Calculated properties

Rh-Ni-Zn-Ga compound RhNiZnGa in F-43m, +3.6% biaxial strain in (110), no Poisson relaxation
functional: DFT-HSE06
near-Fermi-level density of states (DOS, window half-width ≈ 0.2 eV): 0.352 states/eV per atom
average Fermi velocity: 6.026 10⁵ m/s
E(ε) − E(0): 36.84 meV per atom
average in-plane stress (tensile positive): 11.56 GPa

SbAl4BAs6 in P3m1
functional: DFT-HSE06
remark: doubtful: it includes the strain energy of another functional's geometry
formation energy from the elements: -0.21 eV/atom

lanthanum iron germanide (LaFeGe3) in I4mm
functional: DFT-PBEsol
volume per atom: 18.3 Å³/atom
measured: volume = 19.01 Å³/atom (295 K, diffraction)

zirconium cobalt nickel silicide (Zr4Co3NiSi4) in I-42m, (001) biaxial strain, ε = +0.5%
functional: SevenNet-0 (machine-learned potential)
E(ε) − E(0): 0.629 meV per atom
average in-plane stress (tensile positive): 1.223 GPa

lead magnesium oxide (Pb3MgO) in Pm-3m
functional: DFT-HSE06
softest optical mode frequency at q = 0 (negative if unstable): -49.43 cm-1

niobium vanadium boride (Nb2V2B3) in C2/m, constrained to the Nb2V2C3 lattice
functional: DFT (LDA)
near-Fermi-level density of states (DOS, window half-width ≈ 0.2 eV): 0.407 states/eV per atom

Ba3IrO5 in Immm
functional: MACE-MPA-0 (machine-learned potential)
formation energy from the elements: -2.15 eV/atom

Ca3CdO4 in Pmmm
functional: MACE-MPA-0 (machine-learned potential)
formation energy from the elements: -2.63 eV/atom

V-Mo-Al compound V2MoAl in P42/mmc, uniaxially strained by -1.5% along [110]
functional: DFT-PBEsol
near-Fermi-level density of states (DOS, window half-width ≈ 0.2 eV): 1.318 states/eV per atom
E(ε) − E(0): 0.878 meV per atom
axial stress under uniaxial loading (tensile positive): -2.030 GPa

vanadium boride (V3B2) in P4/mbm, (001) biaxial strain, ε = +1.6%
functional: DFT-r2SCAN
lattice constant a: 5.797 Å
c: 2.980 Å
crystal density: 5.784 g cm⁻³
mean NN distance: 2.105 Å
shortest B nearest-neighbour distance: 1.810 Å
longest B bond length in the first coordination shell: 1.810 Å
measured: unstrained V3B2 (D5a, tetragonal, P4/mbm): a = 5.745, c = 3.032 Å; unstrained V3B2 (P4/mbm): density = 5.83 g/cm³ (X-ray)

SrWO3 in Pm-3m
functional: RPA@r2SCAN
remark: doubtful: it includes the strain energy of another functional's geometry
formation energy from the elements: -2.52 eV/atom

Cd2EuSb2 in P-3m1
functional: DFT-r2SCAN
volume per atom: 29.9 Å³/atom

InSiTe3, isolated sheet, in-plane εxx = εyy = -1.5%
functional: HSEsol
calculated bandgap: 1.41 eV

Co-Rh-Pt compound CoRhPt4 in Cmmm
functional: DFT-PBEsol
lattice constant a: 3.826 Å
lattice parameter b: 11.55 Å
c: 3.835 Å
crystal density: 18.46 g cm⁻³
mean NN distance: 2.660 Å

Nb-Ru-Co compound NbRuCo4 in F-43m, (111) biaxial strain, ε = +1.5%
functional: DFT-PBEsol
volume per atom: 12.1 Å³/atom

C2H9N4O4Sb in Cc
functional: DFT (LDA)
remark: doubtful: it includes the strain energy of another functional's geometry
formation energy from the elements: -0.87 eV/atom